Computed values

tetragonal RbHg₂In₄ (I4/mmm, No. 139) by r2SCAN+rVV10 → density 8.06 g/cm³, energy above competing phases 116 meV/atom, cohesive energy 1.91 eV/atom, states at Fermi level 0.49 per eV per atom
tetragonal Er₂Cu₂Pb (P4/mbm, No. 127) by r2SCAN, from the optical spectrum → plasma energy of the free electrons 4.26 eV
trigonal Co₂GaGe₂ (P3̄m1, No. 164) by DFT (r2SCAN) → spin polarisation of the current, negative for the minority spin 0.00 %, lowest plasma frequency of any direction 2.98 eV, highest plasma frequency of any direction 4.38 eV, resistivity times mean free path 16.7 10⁻¹⁶ Ω m², resistivity times mean free path, along the best axis 13.7 10⁻¹⁶ Ω m², resistivity times mean free path, along the worst axis 29.9 10⁻¹⁶ Ω m²
chalcopyrite CuGaTe₂ by r2SCAN's harmonic phonons → zero-point shift of the gap at a fixed lattice, with r2SCAN's phonons -16 meV, shift of the gap at 300 K at a fixed lattice, with r2SCAN's phonons -48 meV
Al6C3N2 (R-3m) by Boltzmann equation in r2SCAN → share of the lattice thermal conductivity that is tunnelling between modes at 300 K by the Boltzmann equation in r2SCAN 0.89 %, mean width of the phonons, as a share of their frequency, at 300 K by the Boltzmann equation in r2SCAN 0.74 %
monoclinic WMn₃B₄ (Pm, No. 6) by DFT (r2SCAN) → shear modulus 188 GPa, Young's modulus 453 GPa
AgCd2GaO4 (I-42m) by hybrid DFT (HSE06) → complexity factor of the holes in HSE06 4.0, hole mass in HSE06, in the lightest direction 2.07 mₑ, hole mass in HSE06, in the heaviest direction 28.01 mₑ, least vertical distance from the holes' band to the next, near its edge, in HSE06 0.69 eV, assured complexity factor of the holes in HSE06 4.0, assured density-of-states mass of the holes in HSE06 6.32 mₑ
sulvanite-type Cu₃TaS₄ by DFT (r2SCAN) → density 5.01 g/cm³, energy above competing phases -64 meV/atom, cohesive energy 4.65 eV/atom
fersmite (CaNb₂O₆) by DFT (PBEsol) → formation energy -2.93 eV per atom; vs experimental value: formation enthalpy -2664 kJ/mol (powder, 298.15 K)
Ca2LaRuO6 (P21) by hybrid DFT (HSE06) → calculated least direct gap 2.88 eV
Co2SiO4 (Pnma) by DFT (r2SCAN) → density 4.77 g/cm³, energy above competing phases 55 meV/atom, cohesive energy 5.56 eV/atom; vs experimental value: density 4.702 g/cm³ (olivine, 298 K, X-ray)
orthorhombic Sc₄AsS₂ (Cmcm, No. 63) by DFT (r2SCAN) → formation energy -1.68 eV per atom